Task: estimate the PBE0@PBE result for LaO₃Y in P3m1.
Answer: calculated band gap Eg 6.61 eV

Q: What does DFT (PBE) give for a (010) film of HfO2 (about 8 Å thick, with Ti for the outermost Hf)?
A: The calculated band gap Eg is 2.25 eV.

Task: estimate the DFT (LDA) result for the (11-20) surface of InGa2SbAs2 in P3m1 (4.2 Å film).
Answer: calculated band gap Eg 1.27 eV

Q: What does DFT (PBEsol) give for the (100) face of Ag₂In₅ in C2/m (slab thickness = 10.0 Å)?
A: The calculated band gap Eg is 0.00 eV.

Q: What does PBEsol0 give for a sheet of ScGe2SbS5 in P3m1 (1 layer)?
A: The calculated band gap Eg is 1.61 eV.

Q: What does HSE06@PBE give for a two-dimensional crystal of alpha-BrHfN (1 layer thick)?
A: The calculated band gap Eg is 3.36 eV.

Q: What does DFT (r2SCAN) give for the (112̄0) face of Cr₂P₃W in P6̄m2 (slab thickness = 4.7 Å) (remark: doubtful)?
A: The calculated band gap Eg is 0.00 eV.

Q: What does DFT (PBEsol) give for the (100) face of MoNTi in I4̄m2 (slab thickness = 6.3 Å)?
A: The calculated band gap Eg is 0.00 eV.

Q: What does HSEsol give for Hf₆O₁₆SiSn in C2/m?
A: The calculated band gap Eg is 4.09 eV.

Q: What does r2SCAN0 give for a two-dimensional crystal of CdCl2-type Cl₂Ni (number of layers: 2)?
A: The calculated band gap Eg is 5.86 eV.
In the lab, bulk Cl2Ni (R-3m) shows a band gap of 4.7 eV (single crystal, 100 K, photoconductivity).

Task: estimate the DFT (PBEsol) result for the (101̄0) face of dhcp K (slab thickness = 16.3 Å).
Answer: calculated band gap Eg 0.00 eV
In the lab, bulk K (bcc, Im-3m) shows a band gap of 0 eV (a metal, no gap).

Task: estimate the DFT (PBEsol) result for the (010) face of CdHg₃Te₆Zn₂ in Cm (slab thickness = 13.4 Å).
Answer: calculated band gap Eg 0.95 eV